DFT results

r²SCAN+rVV10 run on delta-HfN finished: electronic density of states near the Fermi level (within about 0.4 eV) = 0.295 states/eV per atom
DFT-LDA run on rhombohedral CrBr3, 2D form, 1 layer finished: IP = 6.30 eV
GGA-PBEsol run on (010)-oriented β-WP2 surface, 22.4 Å film finished: work function = 4.94 eV
PET-OMat-S+D3(BJ) (machine-learned potential) run on AlInO3 (#194), neutral indium vacancy defect (VIn), 30-atom cell, from the pure elements finished: ΔEf = 8.48 eV
RPBE run on AlGa2InO6 (#146) finished: calculated max. energy gap near EF = 2.465 eV, calculated energy separation between the highest filled and lowest empty states = 2.465 eV
r²SCAN run on (010)-oriented Zr2CSi surface (#26), 10.1 Å film finished: work function = 3.85 eV
PBE+D3(BJ) run on Nb2PdS6 (#12), 2D form, 1 layer finished: electronic density of states near the Fermi level (within about 0.2 eV) = 0.167 states/eV per atom
GGA-PBE run on Al2Y (#227), zirconium substitutional on yttrium (ZrY), 1 in 8 finished: substitutional energy = 0.21 eV
GGA-PBEsol run on CdSiNSb (P3m1), (11-20) surface, 9.8 Å film finished: conduction band minimum below the vacuum level = 4.09 eV
r²SCAN run on wurtzite BP (remark: doubtful) finished: relative permittivity εr (electronic contribution, averaged over directions) = 8.671, orientationally averaged refractive index in the long-wavelength limit = 2.945; vs lab value: BP (zincblende, F-43m): electronic permittivity = 8.6, refractive index = 3.1 (visible range)
PW91 run on (001)-oriented MgO surface (#225), 17.0 Å film finished: IP = 5.28 eV; vs lab value: MgO (Fm-3m): ionisation energy = 6.7 eV (MIES)
GGA-PBEsol run on SnHf2SiO8 (#119) finished: atomic volume = 11.8 A^3/atom
PET-OMAD-S (machine-learned potential) run on MgCu3 (R-3m) finished: elastic stiffness constant C44 = 39.76 GPa, Voigt-Reuss-Hill Poisson ratio ν_VRH = 0.362, longitudinal sound speed in the polycrystalline material = 4.577 km/s, transverse wave speed cT in a polycrystalline solid = 2.127 km/s, Debye temperature (elastic) = 302.1 K
DFT-LDA run on Al2SeS (P-6m2), P substituting for Se, 1 in 18 finished: calculated max. energy gap near EF = 0.747 eV, calculated energy separation between the highest filled and lowest empty states = 0.000 eV
PET-OMAD-S (machine-learned potential) run on Sc6MgCdC2 (Fm-3m), Ga substituting for Mg, 1 in 4 finished: substitutional energy = -1.74 eV
GGA-PBEsol run on (10-10)-oriented Sn2PbSSe2 surface (#164), 14.5 Å film finished: surface energy = 0.41 J/m2
GGA-PBE run on (110)-oriented B1 CaSe surface, 4.2 Å film finished: conduction band minimum below the vacuum level = 2.43 eV; vs lab value: CaSe (Fm-3m): electron affinity = 2.32 eV (temperature dependence of conductivity and thermionic emission)
GGA-PBE run on beta-Si3N4 (#176), neutral hydrogen interstitial defect (H_{i}), 28-atom cell finished: calculated max. energy gap near EF = 4.272 eV, calculated energy separation between the highest filled and lowest empty states = 0.000 eV; vs lab value: undoped Si3N4 (amorphous): band gap = 5.0 eV (298 K)
GGA-PBEsol run on (110)-oriented W2VSi6 surface (#71), 8.8 Å film finished: avg. NN distance rNN = 2.526 Å, distance between the top and bottom atomic planes of the slab = 7.702 Å, shortest interatomic distance = 2.483 Å
GGA-PBEsol run on TiZrPb2O6 (#99) finished: atomic volume = 13.5 A^3/atom
GGA-PBEsol run on cubic Laves phase SrPd2 (Fd-3m) finished: E_f = -0.61 eV atom⁻¹
GGA-PBE run on (110)-oriented L10 CuNi surface (#123), 3.5 Å film finished: avg. NN distance rNN = 2.427 Å, distance between the top and bottom atomic planes of the slab = 1.802 Å, shortest interatomic distance = 2.379 Å
TPSS run on LiBSiO4 (#82), neutral interstitial oxygen (O_{i}), 35-atom cell finished: calculated max. energy gap near EF = 4.615 eV, calculated energy separation between the highest filled and lowest empty states = 4.615 eV
GGA-PBE run on BiLa4Sb (#107), arsenic substitutional on antimony (AsSb), 1 in 5 finished: electronic density of states near the Fermi level (within about 0.4 eV) = 1.202 states/eV per atom